Simulation summary

HISS gives MgAl2O4 spinel (Fd-3m) a calculated band gap by HISS of 8.37 eV and a calculated excess of the least direct gap over the band gap by HISS of 0.01 eV.

HISS predicts that hexagonal BaBe3O4 (P-62c) has a calculated band gap by HISS of 6.64 eV and a calculated excess of the least direct gap over the band gap by HISS of 0.10 eV.

HISS predicts that orthorhombic Li2MgGeO4 (Pmn2_1) has a calculated band gap by HISS of 6.86 eV and a calculated excess of the least direct gap over the band gap by HISS of 0.00 eV. Experimentally, Li2MgGeO4 (Pmn21) has a band gap of 5.47 eV (orthorhombic Pmn2_1, powder, 300 K, diffuse reflectance spectroscopy).